KNaH4N2 (space group Pm) / AM05 (remark: doubtful: it includes the strain energy of another functional's geometry) / enthalpy of formation: -0.3 eV atom⁻¹
monoclinic WTiMo2Se8 (space group Pm) / PBE+D3(BJ) / density of states N(E) averaged over approximately E$_{F}$ ± 0.4 eV: 0.421 states/eV per atom
AsTaO4 (space group Cmmm) / RPBE / hole effective mass m$_{h}$* harmonically averaged over directions: 1.986 mₑ
ZrMo$_{3}$N$_{4}$ (space group Cmmm, no. 65) / PET-OMat-S (machine-learned potential) / modulus of rigidity (Hill average): 68.45 GPa / Hill-averaged Young's modulus: 190.3 GPa / Poisson's ratio from the Hill-averaged bulk and shear moduli: 0.390 / longitudinal wave speed c$_{L}$ in a polycrystal: 6.672 km/s / transverse wave speed c$_{T}$ in a polycrystalline solid: 2.829 km/s / Debye temperature from elastic constants: 434.0 K
LiCuBr$_{2}$ (space group P$\bar{4}$m2, no. 115), ε$_{biax}$ = -1.5% in the (001) plane / PET-MAD-S 1.6+D3(BJ) (machine-learned potential) / volume: 22 Å3/atom
M'-type YTaO$_{4}$ / GGA-PBE / enthalpy of formation: -3.3 eV atom⁻¹ [experimental value: formation enthalpy = -2067 kJ/mol (M' monoclinic, powder, 298 K, oxide melt solution calorimetry with literature oxide enthalpies)]
h-BN (space group P6$_{3}$/mmc, no. 194) / GW (G₀W₀@PBE) / calculated E$_{g}$: 5.1 eV [experimental value: band gap = 6.4 eV (hexagonal, approximate)]
In$_{3}$PAs$_{2}$ (space group I$\bar{4}$m2, no. 119), +3% (001) biaxial strain, out-of-plane dimension fixed / GFN1-xTB (tight binding) / wavenumber of the lowest-lying optical phonon at the Brillouin zone centre (negative if imaginary): 38.65 cm⁻¹
Bi$_{3}$P$_{4}$, sheet / DFT-LDA / workfunction: 5.6 eV
Ge$_{4}$SSe$_{3}$ (space group Pm, no. 6) / GW (G₀W₀@PBE) / calculated E$_{g}$: 1.0 eV [experimental value: GeS0.25Se0.75 (alloy, Pnma): band gap = 1.27 eV (nanostructure, diffuse reflectance)]
rhombohedral LaAlO$_{3}$, ε$_{biax}$ = +2% in the (0001) plane / r²SCAN / volume: 11 Å3/atom [experimental value: unstrained LaAlO3 (R-3c): volume = 11.05 Å³/atom (diffraction)]
KNa$_{2}$PS$_{4}$ (space group I$\bar{4}$2m, no. 121) / GGA-PBEsol / elastic tensor component C$_{11}$: 53.50 GPa / elastic tensor component C$_{12}$: 15.77 GPa / elastic tensor component C$_{13}$: 15.79 GPa / elastic tensor component C$_{33}$: 29.37 GPa / elastic tensor component C$_{44}$: 9.48 GPa
Na$_{2}$Ca$_{2}$SbAs (space group Pmm2, no. 25) / MACE-MPA-0 (machine-learned potential) (remark: doubtful: it relaxed to a cell whose proportions differ from the given one's by over 8%) / volume: 27 Å3/atom
In$_{2}$Ga$_{3}$N$_{5}$ (space group C2, no. 5), -3% strain applied along the [010] axis / GGA-PBEsol / volume: 13 Å3/atom
Cs$_{2}$Ag$_{2}$Br$_{3}$Cl$_{3}$ (space group Fmm2, no. 42) / PET-OMAD-S (machine-learned potential) / enthalpy of formation: -1.1 eV atom⁻¹
PtMoS$_{4}$ (space group Imma, no. 74) / PET-MAD-S 1.6 (machine-learned potential) / wavenumber of the lowest-lying optical phonon at the Brillouin zone centre (negative if imaginary): -202.9 cm⁻¹